DFT results

According to HSE06, Sr2PdSe in R-3m (remark: doubtful: the k-points may have missed a band edge, or a crossing of bands) has a calculated band gap of 0.92 eV.

According to PBEsol, monoclinic BaHBrCl in Pm (biaxially strained by +1% in the (001) plane, cell otherwise fixed) has a lowest zone-center optical phonon frequency (negative if imaginary) of 43.98 cm-1, a one-third of the trace of the high-frequency dielectric tensor of 3.283 and a static refractive index n(0) averaged over directions of 1.812.

At the DD-r2SCANH+SOC level, orthorhombic strontium hafnate in Cmcm (biaxially strained by +3% in the (001) plane, cell otherwise fixed) shows a calculated band gap of 5.70 eV. In the lab, unstrained SrHfO3 (cubic perovskite, Pm-3m) shows a band gap of 6.1 eV.

According to HSE06, Hf2S in P63/mmc (+1.2% biaxial strain in the (10-10) plane) has a calculated band gap of 0.00 eV.

According to r²SCAN, Al2CO in P-4m2 has a lowest zone-center optical phonon frequency (negative if imaginary) of 310.1 cm-1, an orientation-averaged phonon thermal conductivity at room temperature of 54.19 W/(m·K), a phonon thermal conductivity κph in the plane normal to c at room temperature of 61.71 W/(m·K) and a mean κ_lat of the monoisotopic crystal at room temperature of 54.31 W/(m·K).

At the HSE06 level, tetragonal manganese aluminum in P4/mmm (remark: doubtful) shows a lowest zone-center optical phonon frequency (negative if imaginary) of 279.8 cm-1.

According to r²SCAN, tetragonal SrClI in P4/nmm has a ΔEf of -2.50 eV/atom.

At the MACE-MPA-0 (machine-learned potential) level, rhombohedral Nb2TaVC4 in R-3m shows a ΔEf of -0.51 eV/atom.

According to PBEsol, tetragonal Mg6CuAg in I4/mmm has a K0 of 48 GPa.

At the WC level, cubic Ca3PBr3 in Pm-3m (-0.5% [001] uniaxial strain) shows a calculated band gap of 1.57 eV.

According to r²SCAN, rhombohedral WSiC2 in R3m has an ab-plane ρ × λ of 13.44 10⁻¹⁶ Ω m² and a (ρλ)_c of 27.37 10⁻¹⁶ Ω m².

At the GAM level, orthorhombic ZrTiGe2O8 in C222 shows a volume of 12.1 A^3/atom.

According to r2SCAN+D3(BJ)-ATM, trigonal RbPdO6Br in P312 (cell parameters taken from CsPdO6Br) has a lowest zone-center optical phonon frequency (negative if imaginary) of 49.43 cm-1, a one-third of the trace of the high-frequency dielectric tensor of 4.273 and a static refractive index n(0) averaged over directions of 2.067.

According to HSE06, orthorhombic Ru3CuAl4 in Pmmm has an electronic density of states near the Fermi level (within about 0.2 eV) of 0.171 states/eV per atom.

According to PBEsol, orthorhombic BaMgSeS in Pmm2 has a ΔEf of -1.71 eV/atom.

According to HSE06+D3(BJ), orthorhombic vanadium(III) oxychloride in Pmmn has a calculated band gap of 2.40 eV. Experiment gives it a band gap of 2.0 eV.

According to PBEsol, LiCuAl2S4 in I-4 has a static relative permittivity of 7.7.

At the r²SCAN level, Pt2B in P63/mmc shows a (ρλ)_c of 9.836 10⁻¹⁶ Ω m².

At the r²SCAN level, orthorhombic Mg2Cd3Se2Te3 in Imm2 (at p = 4 GPa) (remark: without LO-TO splitting) shows a highest optical phonon frequency at Γ of 315 cm-1.

According to HSEsol+SOC, tetragonal ScTiP in P4/nmm has an electronic density of states near the Fermi level (within about 0.2 eV) of 0.667 states/eV per atom.

According to PBEsol, Bi2ScAlO6 in R3 (-0.75% biaxial strain in the (0001) plane) has a static relative permittivity of 44.7.

At the PBEsol level, tetragonal MoVC in I-42d (remark: without LO-TO splitting) shows a highest optical phonon frequency at Γ of 737 cm-1.

At the PET-OMAD-S (machine-learned potential) level, monoclinic SbB3O6 in C2 (remark: without LO-TO splitting) shows a highest optical phonon frequency at Γ of 1456 cm-1.

According to rVV10, rhombohedral BiAlSb2S6 in R3m has a lowest zone-center optical phonon frequency (negative if imaginary) of 12.38 cm-1.

At the OFR2 level, tetragonal Au4Cr in I4/m (remark: not the ground state) shows an electronic density of states near the Fermi level (within about 0.2 eV) of 0.458 states/eV per atom, a near-EF spin polarization of 26.98 % and a largest local spin magnetic moment μ_spin of 3.706 Bohr magnetons. Experimentally, it has an ordered moment of 3.2 μB (Au4X structure, for Cr, literature magnetic measurement).

At the PBEsol level, tetragonal NbIr in P4/mmm shows an electronic density of states near the Fermi level (within about 0.2 eV) of 0.806 states/eV per atom and an average vF of 6.225 10⁵ m/s.

According to r²SCAN, triclinic ordered MgSb1.25As0.75 in P1 has a D_calc of 3.990 g/cm³, a mean nearest-neighbor separation of 2.634 Å, an a-axis lattice constant of 5.981 Å, a b-axis length of 6.012 Å, a cell length c of 10.77 Å and an average bond length from Sb to its 4 closest atoms of 2.773 Å.

According to r2SCAN+D3(BJ), Se in P42/mnm has a lowest zone-center optical phonon frequency (negative if imaginary) of -43.06 cm-1.

At the PBEsol+D3(BJ) level, Rb2SeCl4IBr in I4mm (-1.2% biaxial strain in the (110) plane) shows a calculated minimum vertical band gap of 1.696 eV.

At the PBEsol level, orthorhombic Y2GaGe in Amm2 shows a K0 of 81 GPa.

According to optB88-vdW+U, PdFeOTe in P4/nmm (-1.5% uniaxial strain along [110]) has a magnetic moment of 1.03 μB per atom.

At the PET-OMAD-S (machine-learned potential) level, InGaAsBi in P3m1 shows a volume of 29.9 A^3/atom.